DFT results

AlAs in Pa-3 by GGA-PBEsol -> average volume per atom 20.9 Å³ per atom [measured: AlAs (F-43m): volume 22.67 Å³/atom (diffraction)]
Hf3GeO8 in Cmmm, at 12 GPa by LAK -> average volume per atom 10.0 Å³ per atom
ordered Sc0.5Ga0.5BN2 in P-42m by GW (G0W0@PBE) -> computed bandgap 3.44 eV
tantalum tungsten molybdenum selenide TaWMo2Se8 in Cm by LDA -> average volume per atom 19.9 Å³ per atom
MnCuCd2 in P4/mmm, +2.4% biaxial strain in the (001) plane, other dimensions held by MACE-MPA-0 (machine-learned potential) -> strain energy Es 9.452 meV/atom, half-trace of the in-plane stress tensor (compression negative) 3.508 GPa
WMoO4, sheet by HSE -> electron affinity χ 5.53 eV
ordered IrSi0.25Ge0.75 in Cm by GGA-PBE -> density of states within about 0.2 eV of the Fermi energy 0.288 states/eV per atom
Ir3CoAl6 intermetallic in P3m1 by GGA-PBEsol -> ΔEf -0.66 eV per atom
rocksalt lanthanum monosulfide by GGA-PBE (remark: without LO-TO splitting) -> top zone-centre optical mode 252 1/cm
FeNi5 intermetallic in P-3m1, -1.2% uniaxial strain along [0001] by GGA-PBE -> unit-cell edge length a 2.502 angstrom, lattice constant c 12.11 angstrom, crystallographic density Dx 8.832 g/cm3, mean distance to the closest neighbouring atom 2.478 angstrom, minimum distance from Fe to its nearest neighbors 2.490 angstrom, distance from iron to the furthest atom in its first coordination sphere 2.502 angstrom
ordered LiCl0.5Br0.5 in R-3m by LDA -> G_Hill 23.99 GPa, E_VRH 59.07 GPa, elastic modulus C11 69.24 GPa, elastic modulus C12 21.10 GPa, elastic modulus C13 19.96 GPa
LiCaCu4 intermetallic in Cmmm, +0.5% biaxial strain in the (100) plane by GGA-PBEsol -> density of states within about 0.2 eV of the Fermi energy 0.397 states/eV per atom